Task: estimate the scalar-relativistic LDA result for the Mn–Hf pair (neutral atoms, isolated) (lowest electronic state found, classical scattering, repulsive part of the potential, vs. center-of-mass energy) (remark: not checked against measurements).
Answer: σ_m at 100 eV 3.73 Å², σ_m at 300 eV 2.51 Å², σ_m at 1000 eV 1.49 Å² and σ_m at 3000 eV 0.821 Å²

Task: estimate the harmonic transition-state theory on rev-vdW-DF2 result for the reaction cyclo[C(CH2CH3)(SiI)CHCHCHCH]* → (EtCp)* + SiI* on Ru/Si-terminated CsCl-type RuSi(110) (remark: this method missed its lab check on barriers).
Answer: log₁₀ of the forward rate constant k_f (s⁻¹) at 200 °C 6.8, log₁₀ of the forward rate constant k_f (s⁻¹) at 300 °C 8.0, log₁₀ of the forward rate constant k_f (s⁻¹) at 400 °C 8.9 and log10 of the reverse rate constant in s⁻¹ at 300 °C, per site at unit coverages 8.1

Task: estimate the r²SCAN ΔSCF on HSE06 geometries result for an O atom (bonded to 3 Hf at 2.03 to 2.19 Å; 4.9 Å from the defect's centre; 4.1 Å into the amorphous HfO2 from the interface) at an O vacancy (charge 0; 0.3 Å into the amorphous Al2O3 from the interface) in a stack of amorphous HfO2 on amorphous Al2O3 (remark: atoms' shifts narrowly missed their lab check; one small model of the interface).
Answer: O 1s binding energy shift relative to the average inside the defect-free amorphous HfO2 -0.43 eV

Q: What does rev-vdW-DF2//r²SCAN+rVV10 give for the reaction N-AlMe(OiPr)* + N → N-Al(OiPr)(CH2)* + NH (hydrogen abstraction by a radical; following N-H* + AlMe2(OiPr) → N-AlMe(OiPr)* + CH4; the grafted Al is bonded to one N and one NH2 of the surface) on AlN(10-10) surface with one NH2 bonded to each topmost Al atom and one H to each topmost N atom (lateral cell size 0.93 nm²) (remark: not checked against measurements)?
A: The transition-state energy above the adsorbed reactants is 0.72 eV, the relative energy of the TS (separated reactants = 0) is 0.47 eV, the activation barrier for the reverse reaction, starting from the adsorbed products is 0.01 eV and the overall barrier E_b (biggest climb from any state to a downstream state, up to and including desorption) is 0.92 eV.

Task: estimate the scalar-relativistic CCSD(T) result for the Tc–Rh pair (neutral atoms, isolated) (lowest electronic state found, classical scattering, repulsive part of the potential, vs. center-of-mass energy) (remark: not checked against measurements; less sure, as one determinant describes the pair poorly).
Answer: σ_m at 300 eV 3.01 Å², σ_m at 1000 eV 1.79 Å² and σ_m at 3000 eV 0.969 Å²

Task: estimate the LAK on r²SCAN geometries result for an O atom (bonded to 3 In and 1 Zn; 2.89 Å from the defect) at interstitial H (charge -1; as H on metal; nearest metals Zn at 1.7 Å, Zn at 1.8 Å, In at 2.4 Å, In at 3.2 Å and Ga at 3.2 Å) in amorphous indium gallium zinc oxide with an atomic ratio of In:Ga:Zn = 4:2:3 (remark: such values missed their lab check; a learned potential made the glass; usually not the lowest form at this charge; includes a lasting rearrangement of the glass).
Answer: ¹⁷O NMR quadrupolar coupling parameter C_Q 2.39 MHz

Task: estimate the r²SCAN with semicore states result for a Zn atom (bonded to 4 O at 1.87 to 2.30 Å) in amorphous In-Ga-Zn oxide (In:Ga:Zn = 2:1:1) (defect-free, quenched sample 6) (remark: such values missed their lab check; a learned potential made the glass; the sign means little, as η is near 1).
Answer: QCC C_Q for Zn-67 -39.2 MHz

Task: estimate the r²SCAN+rVV10 result for Al-doped layered hexagonal Ga0.75Sc0.25N (16.7% of cation sites, layers held flat) (fully relaxed, single Ga28Sc12Al8N48 SQS).
Answer: average effective coordination number of Ga 4.1, d_mean(Ga), bond length 1.992 Å, average effective coordination number of Al 4.3, d_mean(Al), bond length 1.959 Å, average effective coordination number of Sc 4.7 and d_mean(Sc), bond length 2.119 Å

Q: What does rev-vdW-DF2 give for Co(tmeda)Cl adsorbed on Co/Si-terminated CoSi(100) precovered with 16.6 Si per nm² (1.56 nm² cell, tmeda: tetramethylethylenediamine) (remark: this method missed its lab check on clean surfaces; an adsorbed state may be short-lived; it binds differently on the clean surface)?
A: The shift in adsorption energy vs. the clean surface (positive if weaker) is -0.01 eV.

Q: What does HSE06 (partly with r²SCAN force constants) + T-matrix and Boltzmann transport give for interstitial Mg in BN [F-43m] (charge +2, no free-carrier scattering, 1e20 defects/cm³) (remark: the same calculation in r2SCAN missed its lab check on dopants that give free carriers; the defect's scattering is probably a little low; from a small supercell, whose images affect the defect strongly)?
A: The average defect scattering rate of 3 THz phonons from the force-constant difference alone is 0.66 ns⁻¹, the average defect scattering rate of 4 THz phonons from the force-constant difference alone is 2.2 ns⁻¹, the average defect scattering rate of 6 THz phonons from the force-constant difference alone is 14 ns⁻¹, the average defect scattering rate of 8 THz phonons from the force-constant difference alone is 58 ns⁻¹, the average defect scattering rate of 12 THz phonons from the force-constant difference alone is 310 ns⁻¹ and the average defect scattering rate of 16 THz phonons from the force-constant difference alone is 180 ns⁻¹.

Task: estimate the r²SCAN result for Al2Cu [I4/mcm].
Answer: ⟨q_Bader⟩ (Cu) -2.10 e and ⟨q_Bader⟩ (Al) 1.05 e

Task: estimate the r²SCAN+rVV10//rev-vdW-DF2 result for the reaction Ta(NH2)I* + H* → Ta(NH2)* + HI* on N-terminated ε-TaN(10-11) (remark: this method puts whole depositions too far uphill).
Answer: reaction energy with each species adsorbed separately 2.73 eV

Q: What does r²SCAN+rVV10 give for a vacuum-separated Hf0.5Zr0.5O2 (011) slab containing 8 cation planes and constructed from the non-centrosymmetric orthorhombic structure (space group Pca2_1) (polar axis c, Hf and Zr in alternate planes, at +3% biaxial strain, with 1 × (OH⁻ added on the positive face and H⁺ added on the negative face) per 40 Å² cell) (remark: not checked against measurements)?
A: The bond length averaged over cation layer 7 counting inward from the face toward which the polarization points is 2.159 Å and the bond length averaged over cation layer 8 counting inward from the face toward which the polarization points is 2.094 Å.

Q: What does HSE06 on r²SCAN geometries give for an O atom (bonded to 1 Ga and 3 Zn; 3.49 Å from the defect) at an O vacancy holding one H (charge -1; as H on metal; the missing O was bonded to 4 Zn; nearest metals Zn at 1.7 Å, Zn at 2.1 Å, Zn at 2.2 Å, Zn at 2.7 Å and Ga at 3.1 Å) in amorphous Ga-Zn mixed oxide with a molar Ga-to-Zn ratio of 1:5 (remark: such values missed their lab check; a learned potential made the glass; it may ionize in a larger cell; metals trap two of the electrons, and in HSE06 such forms are almost never as stable as charge +1; the sign means little, as η is near 1)?
A: The ¹⁷O NMR quadrupolar coupling parameter C_Q is -1.84 MHz.

Task: estimate the r²SCAN result for an In atom (with a share of the trapped electrons; neighbours O at 2.21, 2.28 and 2.37 Å; nearest metal Zn at 3.04 Å; 4.13 Å from the defect) at interstitial H (charge -1; as a hydroxyl; nearest metals Ga at 2.4 Å, Zn at 2.6 Å, In at 3.0 Å, Ga at 3.1 Å and Zn at 3.3 Å) in amorphous indium gallium zinc oxide with an atomic ratio of In:Ga:Zn = 1:3:2 (remark: a learned potential made the glass; metals trap two of the electrons, and in HSE06 such forms are almost never as stable as charge +1; includes a lasting rearrangement of the glass).
Answer: change in s-orbital occupation in the atomic sphere relative to the same atom in the defect-free structure 0.37

Task: estimate the RPBE//rev-vdW-DF2 result for CH2NH2 adspecies on the Si termination of NiSi2(111) (remark: the same calculation in rev-vdW-DF2 missed its lab check).
Answer: ΔE_f (vs. CH4(g), NH3(g), H2(g)) 1.16 eV

Task: estimate the HSE06 result for Hf-site Mo (Mo_{Hf}) in HfO4Si [I4_1/amd].
Answer: closest molybdenum–oxygen distance, charge state +2 1.97 Å, distance of the Mo atom from the lattice site, charge +2 0.01 Å, closest molybdenum–oxygen distance, charge state +1 2.06 Å, distance of the Mo atom from the lattice site, charge +1 0.00 Å, closest molybdenum–oxygen distance, charge state 0 2.03 Å and distance of the Mo atom from the lattice site, charge 0 0.18 Å

Task: estimate the r²SCAN result for CaCu5-type SrCu5 [P6/mmm].
Answer: cell parameter a 5.216 Å and unit cell dimension c 3.984 Å
In the lab, SrCu5 (P6/mmm) shows a = 5.261, c = 4.058 Å (diffraction).

Q: What does rev-vdW-DF2//r²SCAN+rVV10 give for the reaction [S]* + HfCp(NMe2)3 → NMe2* + [S]Hf(C5H5)(NMe2)2* (HfCp(NMe2)3 = (cyclopentadienyl)tris(dimethylamido)hafnium) at a full inhibitor layer of butanethiol (bound by BuSH → C4H9* + S* + ½ H2; 2.7 per nm²) on bare W(110) (1.48 nm² cell) (remark: not checked against measurements)?
A: The final-state energy with products adsorbed, relative to reactants at infinite separation is 0.69 eV and the overall energy change of reaction from isolated reactants to isolated products is 3.26 eV.

Task: estimate the RPBE//rev-vdW-DF2 result for Si-terminated hexagonal MoSi2(10-11) with adsorbed HCN (remark: the same calculation in rev-vdW-DF2 missed its lab check on binding energies).
Answer: harmonic free energy of adsorption at 10 Pa and 200 °C 0.17 eV, harmonic free energy of adsorption at 10 Pa and 300 °C 0.44 eV and harmonic free energy of adsorption at 10 Pa and 400 °C 0.71 eV

Q: What does r²SCAN-D4//ωB97X-D3(BJ) give for the gas-phase EI fragmentation pathway HfF(NH3) + e⁻ → Hf(NH3) + F⁺ + 2e⁻ (remark: not checked against measurements)?
A: The 0 K thermochemical threshold energy is 24.70 eV.

Task: estimate the HSE06 (relaxed in HSE06) result for V_O in amorphous In-Ga-O (In:Ga = 2:1 at. ratio) (sample #5 (180 atoms), Fermi level at the CBM, relative to ½O2) (remark: a learned potential made the glass; not checked against measurements; corrected for the glass's own relaxation).
Answer: formation energy of the most stable site plus percolation barrier for migration, charge +2 2.32 eV

Q: What does PBEsol on HSE06 geometries give for the vacancy (V_{Ge}) in Ge (at the measured lattice, charge -1, spin 1/2, about Cs symmetry, nucleus: Ge with 4 Ge at 2.45 to 2.49 Å, 2.49 Å from the atom with the most spin, mean of 2 alike) (remark: probably depends on the cell's size; sensitive to the k-mesh; rough, as it's sensitive to the k-mesh; the isotropic part lacks core polarization)?
A: The isotropic hyperfine coupling A_iso of the ⁷³Ge nucleus is -7.40 MHz and the ⁷³Ge axial hyperfine parameter b (defined by A∥ = a + 2b) is -1.69 MHz.

Task: estimate the scalar-relativistic ωB97M-V result for the C–As pair (neutral atoms, isolated) (lowest-energy state found, zero impact parameter, as a function of c.m. collision energy) (remark: not checked against measurements).
Answer: r_min at 1000 eV 0.371 Å and r_min at 3000 eV 0.2262 Å